Simulation summary

PBE predicts that Mn3FeC3 [Cmcm] has a formation energy of 0.39 eV per atom.
HSEsol predicts that sulvanite-type Cu3TaS4 [#215] has a calculated band gap of 2.93 eV. As measured, it has an optical gap of 2.7 eV (at an unstated temperature, by optical absorption).
PBE gives an isolated sheet of GeBiSbTe4 (-1% uniaxial strain in its plane, at right angles to a shortest lattice vector) (remark: doubtful) an electron affinity of 4.82 eV.
PBE gives Cr2CoB [#82] a lattice constant a of 8.520 Å and a lattice constant c of 4.262 Å.
PBEsol gives HgS [P63mc] (+2.25% biaxial strain in the (0001) plane, other dimensions held) a mean distance to the nearest neighbour of 2.588 Å, a shortest distance from Hg to its first shell of neighbours of 2.588 Å and a longest distance from Hg to its first shell of neighbours of 2.592 Å.
LDA gives RuCoNi2Al4 [R-3m] (+1.6% biaxial strain in the (0001) plane) a density of states within about 0.2 eV of the Fermi level of 0.688 states/eV per atom and a largest spin moment on one atom of 0.000 μB.
r2SCAN gives BaBi2Cr2O7 [#5] a largest spin moment on one atom of 2.710 μB.
PBE predicts that MgZn3O4 [Pm] (at 4 GPa) has a volume of 12.0 Å³ per atom.
PBEsol predicts that ordered AlSb0.25As0.75 [#215] has a hole mass (harmonic mean over directions) of 0.197 m_e, a shear modulus (Hill average) of 36.05 GPa, a Young's modulus (Hill average) of 91.60 GPa, an elastic constant C11 of 99.46 GPa and an elastic constant C12 of 50.08 GPa.
EAM (force field) gives FeNi7 [#65] (-2.4% uniaxial strain along [001]) a volume of 10.9 Å³ per atom.
PBEsol predicts that CoAg2Cu [P2/m] (-1.6% biaxial strain in the (010) plane) (remark: doubtful) has a strain normal to the (010) plane of 1.382 %.
MACE-MPA-0 (machine-learned potential) predicts that W3Ti2Al4 [#21] has a formation energy of -0.02 eV per atom.
SCAN gives Mo3Ni [Pm-3m] a volume of 14.2 Å³ per atom.
HSE06@PBE gives cubic WO3 (-4.5% uniaxial strain along [001], other dimensions held) a calculated smallest direct gap of 3.188 eV. Experimentally, unstrained WO3 (P21/c) has a smallest direct gap of 3.5 eV (direct optical gap, photoelectrochemical).
PBEsol gives InGa2As3 [#20] an energy relative to the I-4m2 order of -5.707 meV/atom.
GFN1-xTB (tight binding) predicts that ordered In0.2Ga0.6Al0.2P [#160] has an elastic constant C44 of 31.96 GPa, a Poisson's ratio (Hill average) of 0.281, a Vickers hardness (empirical estimate) of 5.475 GPa, a longitudinal speed of sound in a polycrystal of 5.685 km/s, a transverse speed of sound in a polycrystal of 3.137 km/s and an elastic Debye temperature of 367.0 K.
B3LYP gives Sn3ZnO4 [P-1] a calculated band gap of 2.09 eV.
PBE predicts that Ge2BiSb3Te8 [Cm] (at 4.5 GPa) has a lattice constant a of 25.96 Å, a lattice constant b of 4.173 Å, a lattice constant c of 7.343 Å, a density of 7.303 g/cm³, a mean distance to the nearest neighbour of 2.942 Å and a shortest distance from Bi to its first shell of neighbours of 3.025 Å.
PBE gives A15 Mo3Si (-3% biaxial strain in the (110) plane) a volume of 14.2 Å³ per atom. Experimentally, unstrained Mo3Si (Pm-3n) has a volume of 14.58 Å³/atom (diffraction).
PBE gives ordered Rb1.5K1.5CuO [#115] (remark: without LO-TO splitting) a highest zone-center phonon frequency of 267 cm⁻¹.
PBEsol predicts that WSi3O8 [#5] has a calculated band gap of 1.21 eV.
PBEsol predicts that a sheet of In6SSe2Te6 (on the lattice of Sb6SSe2Te6) has a calculated band gap of 0.00 eV.
r²SCAN0 predicts that rosiaite (PbSb2O6) (+1.5% biaxial strain in the (11-20) plane, other dimensions held) (remark: doubtful: the step to a band edge, which was taken from another method's bands, may not hold here) has a calculated band gap of 4.22 eV. When PbSb2O6 (P-31m) is measured, the optical gap is 3.54 eV (taking the edge as indirect, at an unstated temperature, by diffuse reflectance, on a powder).
PBEsol predicts that SrAl2HfO6 [#155] has a volume of 10.1 Å³ per atom.